Simulation summary

crystal, symmetry, theory, remark, Pugh's ductility index (B/G), longitudinal sound velocity [km s⁻¹], shear wave velocity [km s⁻¹], mean acoustic wave velocity [km s⁻¹], characteristic Debye temperature Θ [K], minimum lattice thermal conductivity [W/(m K)], lab value
Hf2ZrPdCu2Al3, Amm2, DFT (r2SCAN), "metallic, and in good metals electrons carry most of the heat", 1.81, 5.43, 3.06, 3.41, 397, 0.99, -
K3SnTe3, P21/c, r2SCAN+rVV10, -, 1.75, 2.74, 1.56, 1.73, 151, 0.28, -
CrPd5S, P4/mmm, DFT (r2SCAN), "metallic, and in good metals electrons carry most of the heat", 3.34, 4.78, 2.21, 2.49, 299, 0.83, -
Eu2SiS4, P21/m, DFT (r2SCAN), -, 2.17, 3.73, 1.99, 2.22, 231, 0.52, -
Cu6CoF12, P-1, r2SCAN+U, "metallic, and in good metals electrons carry most of the heat", 3.24, 4.70, 2.20, 2.47, 325, 0.98, -
MgSnF6, P312, DFT (r2SCAN), -, 1.46, 4.88, 2.92, 3.23, 415, 1.1, -
Ba2Ag2Se3, C2/m, r2SCAN+rVV10, -, 2.26, 3.47, 1.83, 2.05, 201, 0.43, -
Ta2Pt3Zn, P4/mmm, DFT (r2SCAN), "metallic, and in good metals electrons carry most of the heat", 2.19, 4.57, 2.44, 2.72, 325, 0.85, -
MgGa5O8, F-43m, DFT (r2SCAN), "metallic, and in good metals electrons carry most of the heat", 2.66, 7.00, 3.51, 3.93, 532, 1.6, -
KCo2In9, P6/mmm, DFT (r2SCAN), "metallic, and in good metals electrons carry most of the heat", 1.51, 3.75, 2.22, 2.46, 256, 0.56, -
PbSe, Cm, r2SCAN+rVV10, -, 3.23, 2.34, 1.10, 1.24, 119, 0.26, "PbSe (Fm-3m): longitudinal speed of sound 3200 m/s, or 3.2 km/s (300 K, ultrasonic pulse-echo), mean speed of sound 1.963 km/s, Debye temperature 138 K (200 K, calorimetric); PbSe (NaCl type, Fm-3m): transverse speed of sound 1760 m/s"
MnRhTiS4, Cm, DFT (r2SCAN), "metallic, and in good metals electrons carry most of the heat", 1.98, 5.35, 2.94, 3.27, 377, 0.94, -
CaSn2Te4, Cmcm, r2SCAN+rVV10, "metallic, and in good metals electrons carry most of the heat", 1.90, 3.36, 1.87, 2.08, 195, 0.39, -
CoIr3, P4/mmm, DFT (r2SCAN), "metallic, and in good metals electrons carry most of the heat", 1.64, 5.44, 3.15, 3.50, 438, 1.2, -
Y2CoRuZn, Imm2, DFT (r2SCAN), "metallic, and in good metals electrons carry most of the heat", 3.01, 4.47, 2.15, 2.42, 268, 0.68, -
Sr2YAgS4, P2/m, DFT (r2SCAN), -, 2.10, 4.86, 2.62, 2.93, 301, 0.67, -